DFT results

Bi$_3$SbS$_4$F$_4$ in Pm, #6; r2SCAN+D3(BJ); volume: 18.7 Å^3/atom
La2Pt4ZnAg3 in C222, +1% biaxial strain in the (100) plane; r²SCAN; maximum distance from Zn to its first-shell neighbors: 2.848 angstrom; out-of-plane strain normal to (100): -1.033 %
Rh$_2$IrW in Cmcm, #63; LAK; DOS within ~0.4 eV of E$_F$: 0.643 states/eV per atom
Ru$_3$WNbTa in Pm, #6; SG4; volume: 15.2 Å^3/atom
GaMn$_3$ in Fm$\bar{3}$m, #225; r2SCAN-L; DOS within ~0.2 eV of E$_F$: 0.585 states/eV per atom; mean Fermi velocity ⟨v$_F$⟩: 2.339 10⁵ m/s; maximum spin magnetic moment on a single atom: 3.291 μ_B; vs observed: GaMn3 (I4/mmm): ordered moment = 3 μB (powder, for Mn, neutron diffraction)
HfTaCSb in P63mc; GGA-PBEsol; electron-phonon resistivity at 300 K: 22.4 μΩ-cm
Sr3AsFBr2 in P4/mmm; r²SCAN; lowest zone-center optical phonon frequency (negative if imaginary): -156.4 cm⁻¹; orientationally averaged electronic relative permittivity ε$_r$,∞: 3.916; n$_∞$ (orientational average): 1.979
AuO in P4$_2$/mmc, #131; GGA-PBEsol; DOS within ~0.2 eV of E$_F$: 0.371 states/eV per atom; mean Fermi velocity ⟨v$_F$⟩: 4.250 10⁵ m/s; Voigt–Reuss–Hill shear modulus: 12.37 GPa; E$_{Hill}$: 36.11 GPa; elastic tensor component C$_{11}$: 183.4 GPa; elastic tensor component C$_{12}$: 112.1 GPa
Pd$_5$Ti in Cmmm, #65; GGA-PBEsol; bulk modulus B$_0$: 203 GPa
AgCd2GaS4 in I-42m; DFT-LDA; bulk modulus B$_0$: 71 GPa
SrGa2P2 in R-3m; GGA-PBEsol (remark: doubtful: it relaxed to a cell whose proportions differ from the given one's by over 8%); volume: 21.9 Å^3/atom
SiGe in R$\bar{3}$m, #166, +3% isotropic strain within the (11$\bar{2}$0) plane; GGA-PBEsol (remark: without LO-TO splitting); top zone-centre optical mode: 462 cm⁻¹; vs observed: Si0.5Ge0.5 (diamond-type random alloy, Fd-3m): highest zone-centre phonon = 490 cm⁻¹ (film, 300 K, Raman scattering)
W$_3$Te$_5$O in Cm, #8; r2SCAN+rVV10; volume: 24.3 Å^3/atom
PtSrBa in I4mm, #107, constrained to the BaSrCu lattice; r²SCAN (remark: doubtful); basal-plane resistivity due to electron-phonon scattering at 300 K: 81.93 μΩ-cm; 300 K lattice-scattering resistivity along c: 42.02 μΩ-cm; electron-phonon coupling constant λ: 0.391; mean free path of electrons at 300 K: 9.905 nm
Sc2Co3Ga in R-3m, at 10 GPa; WC; DOS within ~0.2 eV of E$_F$: 1.104 states/eV per atom
Cd3Zn3S2Se4 in P3m1, -1.6% uniaxial strain along [1-100]; PET-OMat-S (machine-learned potential); lowest zone-center optical phonon frequency (negative if imaginary): 25.75 cm⁻¹